Calculated properties

- Fe3CoB4 (#6), +3% uniaxial strain along [010]: TPSS total magnetic moment per atom 0.5 Bohr magnetons per atom
- half-Heusler MnPtSn: GGA-PBE V/N 20 Å^3/atom; vs observed: volume 20.47 Å³/atom (diffraction)
- MnAu2 (#139), on the lattice of BeAu2: CHGNet 0.3.0 (machine-learned potential) (remark: doubtful: it relaxed to a cell whose proportions differ from the given one's by over 8%; without LO-TO splitting) highest phonon wavenumber at q = 0 (without LO–TO splitting) 247 1/cm
- NiAgCu4 (#8): PET-OMat-S (machine-learned potential) V/N 13 Å^3/atom
- NiTi (P21/m): r²SCAN V/N 14 Å^3/atom; vs observed: volume 13.69 Å³/atom (diffraction)
- VFeC (#156), +0.8% uniaxial strain along [0001]: GGA-PBEsol (remark: doubtful) total magnetic moment per atom 0.4 Bohr magnetons per atom
- ScTeCl, sheet, +3% biaxial strain in its plane: GGA-PBEsol (remark: doubtful) ionization energy 4.9 eV
- GaAl2Sb3 (Imm2), +2% uniaxial strain along [010]: HSE06@PBE computed energy gap 1.2 eV
- SrAl2TiO6 (I-42m): HSE computed energy gap 2.9 eV
- ordered W0.5Mo0.5Se1.75Te0.25 (#6): rev-vdW-DF2 (remark: doubtful) electron effective mass m* 0.61 m0
- ordered Sr0.5Ca0.5RuO3 (#123): revPBE (remark: doubtful) density of states N(E) averaged over approximately EF ± 0.2 eV 0.450 states/eV per atom, largest on-site spin moment 1.197 μ_B
- SnSi2Ge3 (I-4m2), +2% biaxial strain in the (001) plane: PET-OMat-S (machine-learned potential) E_strain 5.821 meV atom⁻¹, mean in-plane stress (negative in compression) 1.857 GPa
- cubic ZnTe, +1% biaxial strain in the (111) plane: PET-OMat-S+D3(BJ) (machine-learned potential) V/N 29 Å^3/atom; vs observed: unstrained ZnTe (F-43m): volume 28.22 Å³/atom (diffraction)
- isoferroplatinum (Pt3Fe): optB86b-vdW (remark: not the ground state) V/N 15 Å^3/atom; vs observed: volume 14.42 Å³/atom (diffraction)
- rock-salt LiCl (#225): SCAN V/N 17 Å^3/atom; vs observed: volume 17.00 Å³/atom (diffraction)
- α-Si3N4 (#159), -1.5% biaxial strain in the (0001) plane: GFN1-xTB (tight binding) electron effective mass m* 0.93 m0; vs observed: Si3N4 (amorphous): electron mass 0.5 m_e (film, approximate value)
- ordered PbHf0.5Ti0.5O3 (#99): GGA-PBE V/N 14 Å^3/atom
- PtGe2 (#58): PET-OMAD-S (machine-learned potential) ΔEf -0.4 eV per atom
- LiMnO2 (#13): GGA-PBE direction-averaged hole mass mh (harmonic mean) 0.857 m0, largest on-site spin moment 3.444 μ_B; vs observed: LiMnO2 (Pmmn): ordered moment 3.69 μB (for Mn, at 11 K, by neutron diffraction, on a powder)
- W2MnFe (#123), on the lattice of V2MnFe: GGA-PBE average nearest-neighbor distance 2.486 Å, average nearest-neighbor distance at the 8-coordinate W site 2.487 Å
- LiCuCl2 (#123): GGA-PBE electron effective mass m* 0.30 m0
- Ge5Si (#156): Tersoff (force field) (remark: without LO-TO splitting) highest phonon wavenumber at q = 0 (without LO–TO splitting) 425 1/cm
- RuIrO4 (#14): MACE-MPA-0 (machine-learned potential) lowest q = 0 optical phonon frequency ν_opt (minus sign if imaginary) 151.6 1/cm
- BaCdSn2O6 (#146): GGA-PBE electron effective mass m* 0.21 m0